PdPtGa4 (space group P4/mmm, tetragonal); r2SCAN, from the optical spectrum; ω_p,intra 8.35 eV
alpha-BaZr(PO4)2; r2SCAN; ion-clamped dielectric constant 2.89; wavenumber of the softest optical phonon 43 cm-1; wavenumber of the highest vibrational mode at the Brillouin zone center with TO–LO splitting 1191 cm-1; highest principal index of refraction 1.72; largest principal Born effective charge of Zr 5.81 e
B2 YIr; r2SCAN (remark: the magnetic order is undecided); maximum local moment m_max 0.22 μB; net magnetization 0.00 T; magnitude of the spin polarization at the Fermi level 0.0 %; energy advantage of parallel spin alignment over the best alternative arrangement -3 meV per magnetic atom
dilithium tungstate (Li2WO4) (space group C2/c, monoclinic); a learned potential, harmonic, on a structure that the potential relaxed and DFT didn't; lowest Γ-point optical phonon frequency from a machine-learned potential (negative if imaginary) 86 cm-1; highest zone-centre mode wavenumber from an ML force field neglecting LO/TO splitting 927 cm-1; phonon ω_min over cell-doubling q (ML potential, < 0 if imaginary) 69 cm-1; highest phonon frequency from a machine-learned interatomic potential 977 cm-1; average phonon frequency from a machine-learning interatomic potential 404 cm-1; ω_upper/ω_lower of the lowest phonon gap (MLIP, 1 if none) 1.04
TiWRe2 (space group Fm-3m, cubic); r2SCAN; calculated bandgap 0.0 eV
antimony arsenide (SbAs) (space group P63mc, hexagonal); r2SCAN+rVV10; cell volume per atom 36 A^3/atom; vs lab value: SbAs (R-3m): volume 25.35 Å³/atom (diffraction)
Rh2IrZnAl2 (space group P4/mmm, tetragonal); r2SCAN; electrical resistivity due to phonon scattering at 300 K in the direction of highest conductivity, calculated with r²SCAN 2.80 micro-ohm cm; r2SCAN electrical resistivity anisotropy ratio (max/min) 1.35; Ziman resistivity ρ_e-ph at T = 77 K (r²SCAN) 0.40 micro-ohm cm; temperature coefficient of the phonon-limited resistivity at 300 K in r2SCAN 0.38 % per K; Drude relaxation time at 300 K 56.1 fs; Drude plasma frequency calculated with r2SCAN 5.34 eV
Na2BaP2 (space group I4/mmm); r2SCAN; cell volume per atom 25 A^3/atom
BaGe (space group Cmcm); HSE06; calculated bandgap 0.0 eV
orthorhombic manganese monophosphide; r2SCAN; formation energy from the elements -0.6 eV per atom; vs lab value: formation enthalpy -27 kcal/mol (298 K)
ZnIr2Te4 (space group Fd-3m, cubic); r2SCAN+rVV10; B 86 GPa; shear modulus μ 40 GPa; E 103 GPa
AsNTeO7 (space group C2, monoclinic); r2SCAN+D4; formation energy from the elements -0.8 eV per atom
1T-ZrSe2 (space group P-3m1); r2SCAN+D4; conduction-band density of states effective mass 1.75 m_0; minimum energy separation to the next conduction band for states near the CBM 2.05 eV; smallest principal value of the conduction-band effective mass tensor 0.44 m_0; electron effective mass in the heaviest direction 1.55 m_0; vertical energy gap from the conduction band edge to the next band up 2.21 eV; valence-band DOS effective mass 2.59 m_0
Rb3InAs2 (space group Ibam, orthorhombic); r2SCAN+rVV10; cell volume per atom 36 A^3/atom
Sb2O2(CO3) (space group C2221, orthorhombic); r2SCAN; ion-clamped dielectric constant 5.63
K3Na3(NO2)Br5 (space group P1, triclinic); r2SCAN; highest zone-centre vibrational wavenumber excluding the longitudinal-optical (LO) shift 1359 cm-1; frequency of the most intense IR-active mode 1277 cm-1; strength of the most intense infrared absorption line normalised to the summed strength of all lines 48 %; maximum IR mode intensity 1037 km/mol per formula unit; volume-normalized sum of all IR mode intensities 5.84 km/mol per Å³